Calculations on the silver copper palladium bromide AgCuPdBr6 [P42nm] with HSE06 yield a computed VBM–CBM gap of 0.0 eV.

With HSE06, we obtain for scandium zirconate (Sc4Zr3O12) [P-1] a computed VBM–CBM gap of 5.8 eV.

With r²SCAN+rVV10, we obtain for the cesium gold telluride Cs3AuTe [P21/m] a computed VBM–CBM gap of 1.0 eV.

Calculations on BaMgTl intermetallic [P4/nmm] with r2SCAN yield a computed VBM–CBM gap of 0.0 eV.

With r²SCAN+U, we obtain for MgCrV(PO4)2F2 [P1] a computed VBM–CBM gap of 1.6 eV.

Calculations on cubic potassium silicofluoride [Fm-3m] with HSE06 yield a computed VBM–CBM gap of 9.9 eV. In the lab, it shows an optical gap of 9.6 eV (powder, 7.3 K, exciton peak in synchrotron VUV luminescence excitation spectrum).

With HSE06, we obtain for Ge3O4 [Pbam] a computed VBM–CBM gap of 2.3 eV.

Calculations on the titanium vanadium oxide TiV7O12 [P1] with HSE06 yield a computed VBM–CBM gap of 1.1 eV.

Calculations on the cobalt protactinium uranium sulfide CoPaUS4 [P-1] with HSE06 yield a computed VBM–CBM gap of 0.4 eV.

With r2SCAN, we obtain for Zr6Fe2Au intermetallic [Immm] a computed VBM–CBM gap of 0.0 eV.

With HSE06, we obtain for the sodium uranium zirconium sulfide Na2U2ZrS6 [C2/m] a computed VBM–CBM gap of 0.2 eV.

Calculations on Ca2MgAl2Si3O12 [P-1] with HSE06 yield a computed VBM–CBM gap of 6.9 eV.